Simulation summary

With GGA-PBEsol, we obtain for In2BiAs in I-42d a lowest zone-centre optic mode frequency (negative when imaginary) of 28.81 cm^-1, an isotropic average of the lattice thermal conductivity tensor at 300 K of 3.893 W/m·K, a lattice thermal conductivity κ⊥ (normal to c) at 300 K of 3.979 W/m·K, a phonon thermal conductivity along the c-axis at 300 K of 3.720 W/m·K and a mean κ_lat of the monoisotopic crystal at T = 300 K of 3.894 W/m·K.

With DFT-LDA, we obtain for CuAlTe2 (copper aluminium ditelluride) in Pm (at 2 GPa) a computed band gap Eg of 0.4 eV. Experiment gives CuAlTe2 (chalcopyrite, I-42d) at ambient pressure a band gap of 2.06 eV (300 K).

Calculations on YTiIrZn in F-43m with DFT-LDA yield an electronic density of states near the Fermi level (within about 0.2 eV) of 0.798 states/eV per atom and an average electron speed at the Fermi level of 2.784 10⁵ m/s.

Calculations on CuAl4 in R-3m with HSE06 hybrid DFT yield an electronic density of states near the Fermi level (within about 0.2 eV) of 0.310 states/eV per atom.

With DD-RSH-CAM, we obtain for SrPb3S4 in R-3m a computed band gap Eg of 1.4 eV.

With r2SCAN meta-GGA, we obtain for NaAlTe2 in C2 (remark: without LO-TO splitting) a maximum zone-center phonon frequency (no LO-TO splitting) of 360 cm^-1.

With r2SCAN meta-GGA, we obtain for MgScAlHfN4 in P2/m an E_f of -1.6 eV/atom.

Calculations on PtSeTe in C2/m with GGA-PBEsol yield a lowest zone-centre optic mode frequency (negative when imaginary) of 73.60 cm^-1.

Calculations on LuScNb2O8 in Cm with HSE06 hybrid DFT yield an E_f of -3.2 eV/atom.

Calculations on ordered Zn0.5Hg0.5Te in P3m1 with SevenNet-l3i5+D3(BJ) (machine-learned potential) (remark: without LO-TO splitting) yield a maximum zone-center phonon frequency (no LO-TO splitting) of 175 cm^-1.

Calculations on LiCu3TiTe4 in P-43m with r2SCAN meta-GGA yield a computed band gap Eg of 1.2 eV. As measured, it has a band gap of 1.34 eV (powder, diffuse reflectance).

With SevenNet-0 (machine-learned potential), we obtain for corundum-type gallium sesquioxide (-2.4% biaxial strain in the (10-10) plane) a volume of 10 Å^3/atom. Experimentally, unstrained Ga2O3 (C2/m) has a volume of 10.44 Å³/atom (273 K, diffraction).

With r2SCAN meta-GGA, we obtain for MgZnSe2 in I-42d a volume of 24 Å^3/atom.

With DFT-LDA, we obtain for rutile SnO2 in P42/mnm a computed band gap Eg of 1.3 eV. Experimentally, it has a band gap of 3.6 eV (tetragonal).

Calculations on Ba2Pt2SnSbGe4 in Amm2 with WC (remark: doubtful: the average over energy may be far from the value at the Fermi level itself, and can even change the other way) yield an electronic density of states near the Fermi level (within about 0.4 eV) of 0.336 states/eV per atom.

Calculations on Sc6Sn2SiTe3 in C2/m (at 2 GPa) with PET-OMAD-S (machine-learned potential) yield a lowest zone-centre optic mode frequency (negative when imaginary) of 61.80 cm^-1.